| crystal | symmetry | theory | remark | result | experimental value |
|---|---|---|---|---|---|
| Mg2PdO4 | Imma | DFT-r2SCAN | - | r2SCAN BTE coherent share of κ_lat at 300 K 1 %; maximum-to-minimum directional phonon thermal conductivity ratio at 300 K from the r²SCAN functional 1.7; smallest principal value of the lattice thermal conductivity tensor at 300 K calculated with the r²SCAN functional 31.13 W/m-K; mean relative phonon linewidth at 300 K (r2SCAN) 0.6 %; lattice contribution to the thermal conductivity at 300 K, maximized over direction (Boltzmann equation, r2SCAN functional) 54.15 W/m-K; phonon mean free path at 50% cumulative lattice thermal conductivity at 300 K (BTE, r2SCAN) 140.0 nm | - |
| CaAg2(CN)4 | P2/m | r²SCAN, of the electrons alone, at long wavelengths | - | refractive index 1.753; birefringence 0.135 | - |
| BaPt2Al2 | I4/mmm | DFT-r2SCAN | - | r2SCAN square-wire resistivity ρ (w = 8 nm, T = 300 K) 21.1 μΩ-cm | - |
| AuICl2 | P3121 | r²SCAN+D4 | - | E_form -0.2 eV atom⁻¹ | - |
| rhombohedral BiI3 | R-3 | DFT-r2SCAN | - | ion-clamped dielectric constant 6.01 | electronic permittivity 7.1 (in the basal plane) |
| La3Ru | Pnma | DFT-r2SCAN | - | mass density 6.90 g/cm³; energy above the lowest-energy combination of other phases 25 meV/atom; atomization energy per atom 4.77 eV atom⁻¹; density of states at the Fermi level 1.04 per eV per atom | - |
| Hg3SiF6 | R-3 | the Bethe-Salpeter equation (on r²SCAN's bands) | - | lowest singlet exciton binding energy from the Bethe–Salpeter equation 0.957 eV; first bright exciton energy above S_1 0.000 meV; total oscillator strength per unit volume of the lowest-energy bright exciton 9.48 per nm³; polarization-maximized oscillator strength of the lowest bright excitonic transition 28.5 per nm³; energy of the lowest singlet exciton relative to the lowest triplet 963.4 meV | - |
| ZnP3S3 | P-1 | r²SCAN+rVV10 | - | E_form -0.3 eV atom⁻¹ | - |
| HCl | Cmc21 | DFT-HSE06 | - | calculated E_g^dir 7.27 eV | - |
| alpha-TeO2 | - | DD-r²SCANH with spin-orbit coupling | - | E_g^dir − E_g (DD-r2SCANH) 0.08 eV | - |
| BaAgGe3 | I4mm | DFT-r2SCAN | - | net spin moment 0.0 μB per atom | - |
| Zr2Al3 | Fdd2 | isotropic Eliashberg theory in r²SCAN | - | T_c (isotropic Migdal–Eliashberg) 0.0 K | - |
| BaAgP | P63/mmc | r²SCAN+rVV10 | - | net spin moment 0.0 μB per atom | - |
| Ca2MgAl2 | Immm | DFT-r2SCAN | - | net spin moment 0.0 μB per atom | - |
| Li2Ir | P6/mmm | DFT-PBEsol | - | λ⟨ω²⟩ 122 meV²; logarithmic average phonon frequency ω_log 14.8 meV | - |
| Zr3C2 | C2/m | PBEsol, Reuss's bound at 300 K | - | B_R (300 K, PBEsol) 161.4 GPa | - |
| CaB2H6 | R-3 | DFT-r2SCAN | - | V/N 8 A^3/atom | - |
| 1T-SiTe2 | - | r²SCAN+D4 | - | current spin polarization (I_maj − I_min)/(I_maj + I_min) 0.0 %; v_F (rms) 4.79 10⁵ m/s; ħω_p (minimum over directions) 1.55 eV; intraband plasma frequency maximised over crystal directions 3.98 eV; product of bulk resistivity and electron mean free path 23.7 10⁻¹⁶ Ω m²; ρ × λ (best axis) 17.1 10⁻¹⁶ Ω m² | - |
| K3Sb | P63/mmc | optB86b-vdW | - | V/N 42 A^3/atom | volume 42.02 Å³/atom (diffraction) |
| CaCN2 | R-3m | r²SCAN+rVV10 | - | E_form -1.1 eV atom⁻¹ | formation enthalpy -83.8 kcal/mol (298 K) |
| Y2AgCd | P4/mmm | DFT-r2SCAN | - | net spin moment 0.0 μB per atom | - |
| La6IrCu | Amm2 | DFT-r2SCAN | - | V/N 32 A^3/atom | - |
| Ra2Pd2Ag | Immm | DFT-r2SCAN | - | E_form -0.4 eV atom⁻¹ | - |
| Li3V2OF7 | Cm | r²SCAN+U | - | maximum atomic magnetic moment μ_max 1.50 Bohr magnetons; saturation magnetization 0.00 T; lowest energy among non-FM spin configurations, referenced to FM -1 meV per magnetic atom | - |
| NaAs3F10 | P63 | DFT-r2SCAN | - | hydrostatic piezoelectric coefficient d_h 13.8 pC/N; minimum principal piezoelectric strain coefficient for a field along the polar axis 0.3 pC/N; maximum shear piezoelectric coefficient 40.2 pC/N; maximum thickness-shear mode (TSM) coupling k² 11.4 % | - |
| LiPdH2 | I41/amd | DFT-r2SCAN | - | E_form -0.4 eV atom⁻¹ | - |
| vacancy-ordered double perovskite Rb2PdBr6 | Fm-3m | r²SCAN+rVV10 | - | V/N 30 A^3/atom | volume 27.94 Å³/atom (diffraction) |
| Pb2SnBr6 | C2/m | r²SCAN+rVV10 | - | mass density 5.89 g/cm³; energy above the lowest-energy combination of other phases 15 meV/atom; atomization energy per atom 3.03 eV atom⁻¹ | - |
| Zr5NiAl2 | I4/mcm | r²SCAN+rVV10 | - | current spin polarization (I_maj − I_min)/(I_maj + I_min) 7 %; v_F (rms) 2.49 10⁵ m/s; ħω_p (minimum over directions) 2.21 eV; product of bulk resistivity and electron mean free path 19.9 10⁻¹⁶ Ω m²; ρ × λ (best axis) 14.4 10⁻¹⁶ Ω m²; resistivity–mean free path product along the least favorable axis 24.7 10⁻¹⁶ Ω m² | - |
| LiFe2Co2P12 | C2/m | DFT-r2SCAN | - | E_form -0.5 eV atom⁻¹ | - |
| La2WO6 | P2/c | DFT-r2SCAN | without LO-TO splitting | highest phonon wavenumber at q = 0 (without LO–TO splitting) 810 cm^-1 | - |
| Bi2Sn3Se6 | C2/m | r²SCAN+rVV10 | - | calculated E_g 0.0 eV | - |